Computed values

CaB2Te4 (Cccm, No. 66) by DFT (LDA) → average volume per atom 25 Å³/atom
Nb3Mo3PtAl (R3, No. 146) by DFT-PBEsol → average volume per atom 16 Å³/atom
cubic BAs (F-43m) by evGW0@r2SCAN → computed VBM–CBM gap 2.0 eV; vs lab value: band gap 1.83 eV (zincblende, single crystal, UV-Vis transmission)
Zr2AuCu (P4/mmm, No. 123) by HISS+SOC (remark: doubtful: it relaxed to a cell whose proportions differ from the given one's by over 8%) → average volume per atom 19 Å³/atom